Simulation summary

Q: What does PBEsol give for monoclinic Na3In2GaO6 in C2/m, monoclinic (remark: without LO-TO splitting)?
A: The maximum zone-center phonon frequency (no LO-TO splitting) is 507 cm-1.

Task: estimate the BEEF-vdW result for In4Sb3P in Cm (remark: without LO-TO splitting).
Answer: maximum zone-center phonon frequency (no LO-TO splitting) 260 cm-1

Q: What does HSE06 give for trigonal Na6OS2 in P-3m1, trigonal (remark: without LO-TO splitting)?
A: The maximum zone-center phonon frequency (no LO-TO splitting) is 408 cm-1.

Q: What does PBEsol give for orthorhombic Pb2GeSSe2 in Imm2, orthorhombic (remark: without LO-TO splitting)?
A: The maximum zone-center phonon frequency (no LO-TO splitting) is 181 cm-1.

Task: estimate the PBEsol result for monoclinic La4Pt in P2/m, monoclinic (remark: without LO-TO splitting).
Answer: maximum zone-center phonon frequency (no LO-TO splitting) 131 cm-1

Task: estimate the PBEsol result for tetragonal SrAl4 in I4/mmm, tetragonal (remark: without LO-TO splitting).
Answer: maximum zone-center phonon frequency (no LO-TO splitting) 374 cm-1

Q: What does HISS give for orthorhombic BaV2O6 in Pbam, orthorhombic (at the lattice parameters of BaNb2O6) (remark: without LO-TO splitting)?
A: The maximum zone-center phonon frequency (no LO-TO splitting) is 1017 cm-1.

Task: estimate the LDA result for Li3VTe4 in P-43m (remark: without LO-TO splitting).
Answer: maximum zone-center phonon frequency (no LO-TO splitting) 416 cm-1

When ZnO (P63mc) is measured, the highest zone-centre phonon is 551.7 cm⁻¹ (single crystal, 10 K, inelastic neutron scattering).
Task: estimate the r2SCAN result for BCT-ZnO (remark: without LO-TO splitting).
Answer: maximum zone-center phonon frequency (no LO-TO splitting) 589 cm-1

Task: estimate the PET-OMat-S (machine-learned potential) result for tetragonal Ti5VAu2 in P-4m2, tetragonal (remark: without LO-TO splitting).
Answer: maximum zone-center phonon frequency (no LO-TO splitting) 317 cm-1

Q: What does PBEsol give for orthorhombic Ti2MoAl3 in Cmmm, orthorhombic (remark: without LO-TO splitting)?
A: The maximum zone-center phonon frequency (no LO-TO splitting) is 340 cm-1.

Task: estimate the PBEsol result for orthorhombic Ga2TaAsO8 in Cmmm, orthorhombic (remark: without LO-TO splitting).
Answer: maximum zone-center phonon frequency (no LO-TO splitting) 853 cm-1

Task: estimate the PBEsol result for monoclinic InSbTe4 in C2/m, monoclinic (remark: without LO-TO splitting).
Answer: maximum zone-center phonon frequency (no LO-TO splitting) 141 cm-1

Q: What does GFN1-xTB (tight binding) give for orthorhombic Al2Ga2PAs3 in Pmm2, orthorhombic (remark: without LO-TO splitting)?
A: The maximum zone-center phonon frequency (no LO-TO splitting) is 380 cm-1.

Task: estimate the r2SCAN result for stannite Cu2MnSnSe4 (+2% (001) biaxial strain) (remark: without LO-TO splitting).
Answer: maximum zone-center phonon frequency (no LO-TO splitting) 219 cm-1

Q: What does PBEsol give for KMg3ZnPAs2 in Pmm2 (remark: without LO-TO splitting)?
A: The maximum zone-center phonon frequency (no LO-TO splitting) is 326 cm-1.

Task: estimate the r2SCAN+rVV10 result for monoclinic ZrW2S5Se in Cm, monoclinic ((001) in-plane biaxial strain of +2.25%, no out-of-plane cell relaxation) (remark: without LO-TO splitting).
Answer: maximum zone-center phonon frequency (no LO-TO splitting) 420 cm-1

Q: What does LDA give for cubic NiAg3 in Pm-3m, cubic (remark: without LO-TO splitting)?
A: The maximum zone-center phonon frequency (no LO-TO splitting) is 214 cm-1.

Q: What does PBEsol give for tetragonal PtPdAgGa in P4mm, tetragonal (remark: without LO-TO splitting)?
A: The maximum zone-center phonon frequency (no LO-TO splitting) is 225 cm-1.

Task: estimate the PET-OMat-S (machine-learned potential) result for FeNbF6 in Fm-3m (-1% biaxial strain in the (001) plane) (remark: without LO-TO splitting).
Answer: maximum zone-center phonon frequency (no LO-TO splitting) 639 cm-1

When unstrained GaP (F-43m) is measured, the highest zone-centre phonon is 364.2 cm⁻¹ (far-infrared ellipsometry).
Task: estimate the r2SCAN+D3(BJ)-ATM result for wurtzite GaP in P63mc (+1.5% biaxial strain in the (10-10) plane, other dimensions held) (remark: without LO-TO splitting).
Answer: maximum zone-center phonon frequency (no LO-TO splitting) 363 cm-1

Task: estimate the r2SCAN result for tetragonal Na2InGaTe4 in I-42m, tetragonal (remark: without LO-TO splitting).
Answer: maximum zone-center phonon frequency (no LO-TO splitting) 217 cm-1

Task: estimate the PBEsol result for ZrPdNiSi2 in I-4m2 (remark: without LO-TO splitting).
Answer: maximum zone-center phonon frequency (no LO-TO splitting) 521 cm-1

Q: What does PET-OMat-S (machine-learned potential) give for tetragonal ordered InP0.6Sb0.4 in I-4m2, tetragonal (remark: without LO-TO splitting)?
A: The maximum zone-center phonon frequency (no LO-TO splitting) is 287 cm-1.